DFT results

Crystal, Symmetry, Case, Theory, Result, experiment
Ge2O6Zr, C2/c, "vanadium substituting for Zr, 1/4 substitution", r²SCAN, lattice parameter along the a axis 10.15 Å; lattice parameter b 9.212 Å; c-axis length 5.621 Å; mean dopant-site bond length (CN = 6) 1.972 Å; relative change in volume per atom -3.203 %, -
A15 PdV3, -, "point defect Re_V, 1/24 substitution", r²SCAN, lattice parameter along the a axis 4.785 Å; mean dopant-site bond length (CN = 14) 2.783 Å; relative change in volume per atom 0.265 %, -
Li4Sr3Ge2N6, C2/m, -, r²SCAN, lattice parameter along the a axis 6.142 Å; lattice parameter b 9.993 Å; c-axis length 6.307 Å, "a = 6.14, b = 10.021, c = 6.313 Å (single crystal, on the paper's own axes)"
CHf2Rh6, Fm-3m, -, r²SCAN, lattice parameter along the a axis 7.972 Å, -
AgP2ScSe6, -, "point defect Te_Se in a sheet, 1/18 substitution", r²SCAN, lattice parameter along the a axis 6.545 Å; height difference Δz between the highest and lowest atoms 3.776 Å; mean nearest-neighbor distance d_NN of the dopant site 2.433 Å; relative change in area per atom 0.962 %, -
Au9PdPt2, P4/mmm, -, r²SCAN, lattice parameter along the a axis 4.097 Å; c-axis length 12.05 Å, -
Ca3V2O8 (tricalcium divanadate), C2/m, "point defect W_V, 1/8 substitution", r²SCAN, lattice parameter along the a axis 10.04 Å; lattice parameter b 5.519 Å; c-axis length 6.794 Å; mean dopant-site bond length (CN = 4) 1.776 Å; relative change in volume per atom 2.026 %, -
As8GaIn7, Cmm2, -, r²SCAN, lattice parameter along the a axis 8.566 Å; lattice parameter b 17.11 Å; c-axis length 6.047 Å, -
YNi2Zn4, -, "(100) film, about 10 Å thick (on the ordered crystal's own axes)", PBEsol, lattice parameter along the a axis 4.954 Å; lattice parameter b 6.337 Å; mean NN distance 2.478 Å; height difference Δz between the highest and lowest atoms 8.791 Å, -
BaGaPt, P213, -, r²SCAN, lattice parameter along the a axis 6.873 Å; calculated density 8.228 g/cm^3; mean NN distance 2.689 Å; minimum nearest-neighbour distance 2.477 Å, -
AgBr2Cs, P4/nmm, -, HSE06, lattice parameter along the a axis 5.342 Å; c-axis length 10.39 Å; calculated density 4.485 g/cm^3; mean NN distance 2.952 Å; minimum nearest-neighbour distance 2.649 Å, -
N3ScY2, Immm, "point defect Se_N (site 2 of 2), dopant: Se, 16.7%", r²SCAN, lattice parameter along the a axis 3.458 Å; lattice parameter b 4.989 Å; c-axis length 10.48 Å; mean dopant-site bond length (CN = 6) 2.678 Å; relative change in volume per atom 10.74 %, -